{"compound": "Sb4TeSe3Cl4", "space_group": "P3m1", "system": "constrained to the Sb4TeSe3Br4 lattice", "method": "TPSSh", "calculated bandgap [eV]": 1.8}
{"compound": "Ca3AlNSb2", "space_group": "Immm", "method": "MACE-MPA-0 (machine-learned potential)", "volume per atom [Å³/atom]": 23}
{"compound": "Ca2LiGe3Al4", "space_group": "P-4m2", "method": "MACE-MPA-0 (machine-learned potential)", "Voigt–Reuss–Hill shear modulus [GPa]": 12.48, "aggregate Young's modulus Y (VRH) [GPa]": 34.46, "second-order elastic constant C11 [GPa]": 71.80, "second-order elastic constant C12 [GPa]": 36.27, "second-order elastic constant C13 [GPa]": 34.59, "second-order elastic constant C33 [GPa]": 77.25}
{"compound": "CoAl", "space_group": "P213", "system": "on the lattice of PtAl", "method": "HSE06", "largest atomic spin magnetic moment [Bohr magnetons]": 1.735}
{"compound": "CaZnCdTeO6", "space_group": "R3", "method": "HSE06+BSE", "optical reflectivity at a wavelength of 589 nm [%]": 11.52, "refractive index at 589 nm": 2.027}
{"compound": "IrAuF6", "space_group": "R-3", "method": "PBEsol", "net spin moment [Bohr magnetons per atom]": 0.2}
{"compound": "HgBe4S2Te3", "space_group": "R3m", "method": "PET-OMAD-S (machine-learned potential)", "bulk modulus B0 [GPa]": 62}
{"compound": "ZnH2", "space_group": "Pbcn", "method": "PBEsol", "volume per atom [Å³/atom]": 8}
{"compound": "Fe8Pt6CoPd", "space_group": "P-1", "system": "5 GPa", "method": "PBEsol", "density of states within about 0.4 eV of the Fermi energy [states/eV per atom]": 0.894, "near-EF spin polarization [%]": -21.31, "largest atomic spin magnetic moment [Bohr magnetons]": 2.846}
{"compound": "Ga2Al2NP3", "space_group": "P3m1", "system": "+1.5% uniaxial strain along [0001]", "method": "mTASK", "calculated bandgap [eV]": 1.4}
{"compound": "Sc2IrCoGa4", "space_group": "Amm2", "system": "-2% biaxial strain in the (001) plane", "method": "SevenNet-0 (machine-learned potential)", "energy relative to the unstrained structure [meV/atom]": 6.767, "average in-plane stress (tensile positive) [GPa]": -3.336}
{"compound": "RhPt8", "space_group": "I4/mmm", "system": "+0.75% uniaxial strain along [001]", "method": "HSE06", "density of states within about 0.2 eV of the Fermi energy [states/eV per atom]": 1.435, "energy relative to the unstrained structure [meV/atom]": 0.214, "uniaxial stress (tension positive) [GPa]": 0.661}
{"compound": "GaP", "space_group": "Pa-3", "method": "r2SCAN", "volume per atom [Å³/atom]": 19, "lab value": "GaP (F-43m): volume = 20.24 Å³/atom (diffraction)"}
{"compound": "Sr10N4SeS3", "space_group": "P1", "system": "(010) in-plane biaxial strain of -1%", "method": "HSE06", "calculated minimum direct band gap [eV]": 1.760, "mh* (harmonic average over directions) [m0]": 1.879, "energy relative to the unstrained structure [meV/atom]": 1.734, "average in-plane stress (tensile positive) [GPa]": -1.108}
{"compound": "Cs5AuAsP", "space_group": "R-3m", "system": "ordered R-3m structure with 0% unlike-atom pairs", "method": "SevenNet-0 (machine-learned potential)", "formation energy [eV/atom]": -0.4}
{"compound": "Al4P3Bi", "space_group": "I-42m", "method": "PBEsol", "formation energy [eV/atom]": -0.3}
{"compound": "Ba2ZrTiO6", "space_group": "P4/mmm", "method": "HSE06", "calculated bandgap [eV]": 3.3, "lab value": "Ba2ZrTiO6 (alloy, Pm-3m): band gap = 3.3 eV (diffuse reflectance)"}
{"compound": "La2CoAuC", "space_group": "P4/mmm", "method": "HSE06", "formation energy [eV/atom]": -0.3}
{"compound": "La4PtSeS2", "space_group": "Imma", "system": "ordered Imma structure with 46% unlike-atom pairs", "method": "r2SCAN+SOC", "remark": "doubtful: it includes the strain energy of another functional's geometry", "energy relative to the P2/m ordering [meV/atom]": 0.630}
{"compound": "HfRhNiZn", "space_group": "I-4m2", "method": "PBEsol+DMFT", "maximum PM-phase persistent d-shell moment [Bohr magnetons]": 0.037, "maximum instantaneous local moment of a d shell [Bohr magnetons]": 1.158, "mass enhancement m*/m": 1.086}
{"compound": "Ga2Al4P5As", "space_group": "Cm", "system": "(001) in-plane biaxial strain of +2%", "method": "HSE06@PBE", "calculated minimum direct band gap [eV]": 2.411}
{"compound": "ZrCo2NiSi5", "space_group": "P3m1", "method": "r2SCAN", "volume per atom [Å³/atom]": 14}
{"compound": "LaScPtCoZn4", "space_group": "Amm2", "method": "r2SCAN", "theoretical density [g/cm³]": 8.112, "mean distance to the closest neighbouring atom [Å]": 2.518, "a-axis lattice constant [Å]": 7.505, "b-axis length [Å]": 3.977, "c-axis lattice parameter [Å]": 9.594, "⟨d⟩ from the Co site to its 9 NNs [Å]": 2.582}
{"compound": "TaRe2S3Se3", "space_group": "Cm", "method": "rev-vdW-DF2", "density of states within about 0.2 eV of the Fermi energy [states/eV per atom]": 0.420}